HSE06 run on monoclinic V2O5 (Cc) finished: calculated minimum direct band gap = 3.19 eV [experiment: V2O5 (Pmmn): smallest direct gap 2.3 eV (powder, diffuse reflectance)]
r2SCAN run on hexagonal LiMgP (P6_3mc) finished: calculated minimum direct band gap = 2.71 eV
r2SCAN run on monoclinic BaSnSb2S6 (Cc) finished: calculated minimum direct band gap = 1.81 eV
HSE06 run on AgCd2FeTe4 (I-42m) finished: calculated minimum direct band gap = 1.14 eV
r²SCAN+rVV10 run on Mn2HfSe4 (C2/m) finished: calculated minimum direct band gap = 0.64 eV
HSE06 run on Cu2ZnSiSeS3 (Cm) finished: calculated minimum direct band gap = 2.28 eV, calculated electronic band gap E_g with SOC included = 2.27 eV
HSE06 run on orthorhombic MgSc2ZrO6 (Ibca) finished: calculated minimum direct band gap = 5.32 eV, calculated electronic band gap E_g with SOC included = 5.28 eV
PBE0 run on tetragonal AgF2 (P4_12_12) finished: calculated minimum direct band gap = 3.47 eV, density = 5.42 g/cm^3, energy above the lowest-energy combination of other phases = 21 meV/atom [experiment: AgF2 (Pbca): density 5.942 g/cm³ (293 K); AgF2 (alpha-AgF2, Pbca): band gap 2.2 eV (ceramic, spectroscopic ellipsometry)]
r2SCAN run on trigonal Cu2ScAlO4 (P312) finished: calculated minimum direct band gap = 2.48 eV
r2SCAN run on triclinic Gd2Mg2O5 (P-1) finished: calculated minimum direct band gap = 3.82 eV
HSE06 run on hexagonal LiNO3 (P6_122) finished: calculated minimum direct band gap = 5.69 eV
HSE06 run on cubic LiCrTe2 (Fd-3m) finished: calculated minimum direct band gap = 1.09 eV